{"compound": "orthorhombic NbTi₃C₃", "space_group": "Cmcm, #63", "method": "DFT (PBEsol)", "remark": "without LO-TO splitting", "ω_max(Γ) [cm^-1]": 678}
{"compound": "Ni2CuAl", "space_group": "P2/m", "method": "DFT (LDA)", "remark": "doubtful: it includes the strain energy of another functional's geometry", "ΔH_f [eV per atom]": -0.28, "lab value": "Ni2CuAl (alloy, Pm-3m): formation enthalpy = -155.6 kJ/mol (high-temperature direct reaction calorimetry)"}
{"compound": "monoclinic CdAg₂SiS₂Se₂", "space_group": "C2, #5", "system": "uniaxially strained by -0.8% along [010]", "method": "PET-OMat-S (machine-learned potential)", "volume [Å3/atom]": 24.5}
{"compound": "orthorhombic InTlKF₇", "space_group": "Amm2, #38", "method": "HSE06+BSE", "lowest direct exciton binding energy [eV]": 0.994, "lowest bright exciton energy [eV]": 3.662, "real part of the complex refractive index at 589 nm with excitonic effects": 1.639}
{"compound": "tetragonal ordered CdS₀.₈Se₀.₂", "space_group": "I4/m, #87", "system": "uniaxially strained by +1% along [001]", "method": "DFT (r2SCAN)", "lowest photon energy hν with α ≥ 10 μm⁻¹ [eV]": 2.743, "reflectance (589 nm) [%]": 28.22, "refractive index at a wavelength of 589 nm": 3.266, "k at 589 nm": 0.041, "refractive index at a wavelength of 193 nm": 1.558, "k at 193 nm": 1.844}
{"compound": "cubic TaK₂Br₆", "space_group": "Fm-3m, #225", "method": "WC", "K_0 [GPa]": 17}
{"compound": "cubic GaPrO₃", "space_group": "Pm-3m, #221", "method": "DFT (r2SCAN)", "net magnetization [Bohr magnetons per atom]": 0.40}
{"compound": "triclinic C₁₄H₁₂N₂S₄", "space_group": "P-1, #2", "method": "DFT (r2SCAN)", "remark": "doubtful: it includes the strain energy of another functional's geometry", "ΔH_f [eV per atom]": 0.00}
{"compound": "Al2STe2", "space_group": "Imm2", "method": "PET-OMAD-S (machine-learned potential)", "volume [Å3/atom]": 28.2}
{"compound": "rhombohedral NiPtTi₂Si₂", "space_group": "R3m, #160", "method": "DFT (r2SCAN)", "G_VRH [GPa]": 86.39, "polycrystalline Young's modulus (Hill) [GPa]": 222.1, "elastic stiffness constant C11 [GPa]": 291.7, "elastic stiffness constant C12 [GPa]": 117.8, "elastic stiffness constant C13 [GPa]": 104.9}
{"compound": "tetragonal ordered Cs₀.₅K₁.₅S", "space_group": "P-4m2, #115", "method": "SevenNet-0 (machine-learned potential)", "remark": "without LO-TO splitting", "ω_max(Γ) [cm^-1]": 153}
{"compound": "TiMoPbC", "space_group": "P63mc", "method": "PET-OMat-S (machine-learned potential)", "remark": "without LO-TO splitting", "ω_max(Γ) [cm^-1]": 606}
{"compound": "cubic Ag₃Pt", "space_group": "Pm-3m, #221", "method": "DFT (r2SCAN)", "⟨v_F⟩ [10⁵ m/s]": 9.475, "G_VRH [GPa]": 37.30, "polycrystalline Young's modulus (Hill) [GPa]": 102.5, "elastic stiffness constant C11 [GPa]": 162.6, "elastic stiffness constant C12 [GPa]": 121.7, "elastic stiffness constant C44 [GPa]": 55.74}
{"compound": "triclinic K₂H₄CoS₂O₁₀", "space_group": "P-1, #2", "method": "PBEsol+DMFT", "largest screened d-shell local moment in the paramagnetic phase [μB]": 2.879, "largest instantaneous d-electron local moment [μB]": 2.900}
{"compound": "monoclinic Cd₄Sr₃Si₂", "space_group": "C2/m, #12", "method": "PET-MAD-S 1.6 (machine-learned potential)", "ΔH_f [eV per atom]": -0.38}
{"compound": "rhombohedral Zn₄BeSe₄Te", "space_group": "R3m, #160", "method": "DFT (r2SCAN)", "volume [Å3/atom]": 22.7}
{"compound": "tetragonal Pt₂FeTi", "space_group": "I4/mmm, #139", "method": "r²SCAN-L", "calculated energy band gap [eV]": 0.00}
{"compound": "rhombohedral CaSrNaKI₆", "space_group": "R3, #146", "system": "uniaxially strained by +2% along [11-20]", "method": "DFT (PBEsol)", "unit cell dimension c [Å]": 21.44, "mass density [g/cm3]": 3.711, "mean nearest-neighbor separation [Å]": 3.166, "smallest first-neighbour distance of potassium [Å]": 3.393, "longest K–X distance (X = first-shell neighbor) [Å]": 3.595, "⟨ε_⊥⟩ [%]": -0.768}
{"compound": "hexagonal ZnNaAs", "space_group": "P6₃/mmc, #194", "method": "DFT (PBEsol)", "conduction-band effective mass [mₑ]": 0.05}
{"compound": "monoclinic La₆SbBi₅", "space_group": "C2/m, #12", "method": "SCAN", "calculated energy band gap [eV]": 0.00}
{"compound": "orthorhombic NiCu₃Ru₂W₂", "space_group": "Pmmm, #47", "method": "hybrid DFT (HSE06)", "DOS within ~0.4 eV of E_F [states/eV per atom]": 0.512}
{"compound": "trigonal NbSn₂TiSe₈", "space_group": "P3m1, #156", "system": "-1% (0001) biaxial strain", "method": "r²SCAN+D3(BJ)", "lattice parameter along the a axis [Å]": 3.646, "unit cell dimension c [Å]": 24.83, "mass density [g/cm3]": 5.868, "mean nearest-neighbor separation [Å]": 2.631, "smallest first-neighbour distance of selenium [Å]": 2.569, "longest Se–X distance (X = first-shell neighbor) [Å]": 2.665}
{"compound": "trigonal PtSnNbS₆", "space_group": "P3m1, #156", "system": "at 4 GPa", "method": "TM", "calculated energy band gap [eV]": 0.00}
{"compound": "C20H28O4", "space_group": "P-1", "method": "SevenNet-l3i5 (machine-learned potential)", "remark": "doubtful: it includes the strain energy of another functional's geometry", "ΔH_f [eV per atom]": -0.18}